Simulation summary

YbNi4As2 (space group P42/mnm) | r2SCAN | volume: 14 Å³ per atom
Nb2Co2Ir (space group P4/mbm) | r2SCAN | volume: 14 Å³ per atom
Rh6TaTi (space group P4/mmm) | r2SCAN | volume: 14 Å³ per atom
LaAm3N4 (space group Cmmm) | r2SCAN | volume: 16 Å³ per atom
La6RuI10 (space group P-1) | r2SCAN+rVV10 | volume: 42 Å³ per atom
Y3Zn3Al2 (space group Cmcm) | r2SCAN | volume: 21 Å³ per atom
FeLiO7P2 (space group C2) | r2SCAN+U | volume: 11 Å³ per atom [experiment: FeLiO7P2 (P21): volume 11.60 Å³/atom (diffraction)]
FeNiPd6 (space group P4/mmm) | r2SCAN | volume: 14 Å³ per atom
ClCs2HfI5 (space group I4mm) | r2SCAN+rVV10 | volume: 42 Å³ per atom
Fe2Ir6Ni (space group P42/mnm) | r2SCAN | volume: 13 Å³ per atom
Mg2RuZn (space group Imm2) | r2SCAN | volume: 16 Å³ per atom
Al2Mg5Sn (space group I4/mcm) | r2SCAN | volume: 22 Å³ per atom
Nb4Au (space group Fmmm) | r2SCAN | volume: 18 Å³ per atom
Co6W7 (space group R-3m) | r2SCAN | volume: 13 Å³ per atom
CaLa2Mg9 (space group R-3m) | r2SCAN | volume: 28 Å³ per atom
Cs2Hg2P2Se6 (space group C2/m) | r2SCAN+rVV10 | volume: 32 Å³ per atom